Calculated properties

| Compound | Symmetry | Case | Method | Remark | Calculated band-gap energy [eV] | experimental value |
|---|---|---|---|---|---|---|
| Ni$_5$Pt$_3$Si$_4$ | P3m1 | - | DFT-PBE | - | 0.00 | - |
| TiZrHf$_2$O$_8$ | C222 | +1.2% biaxial strain in the (001) plane | HSE06+D3(BJ)-ATM | - | 4.65 | - |
| L21 Co$_2$CrSi | - | - | DFT (r2SCAN) | - | 0.00 | - |
| TaBiBa$_2$O$_6$ | R$\bar{3}$ | - | r2SCAN+rVV10 | - | 2.86 | TaBiBa2O6 (R-3): band gap = 3.2 eV (film, 40 nm, optical absorption) |
| Cr$_3$Mn$_3$O$_8$ | R$\bar{3}$m | - | hybrid DFT (HSE06) | not the ground state | 0.00 | - |
| AlScO$_3$ | R3c | +3.6% uniaxial strain along [11-20] | DFT-PBE | - | 4.51 | - |
| Ge$_2$CO$_6$ | C222 | - | DFT (r2SCAN) | - | 4.27 | - |
| Zn$_2$MgO$_3$ | I$\bar{4}$m2 | - | hybrid DFT (HSE06) | - | 3.18 | Zn2MgO3 (alloy, P63mc): band gap = 3.99 eV (film, optical transmission) |
| Al$_2$AsP | R3m | - | DFT (LDA) | - | 1.24 | - |
| ZnMgGe$_2$O$_6$ | R3 | +2% biaxial strain in the (0001) plane | HSE06@PBE | - | 4.47 | - |
| Y$_2$CH$_2$ | I$\bar{4}$m2 | - | DFT (r2SCAN) | - | 0.61 | - |
| Li4TaBiNb2O12 | R3 | +3% uniaxial strain along [0001] | PBE0@PBE | - | 4.07 | - |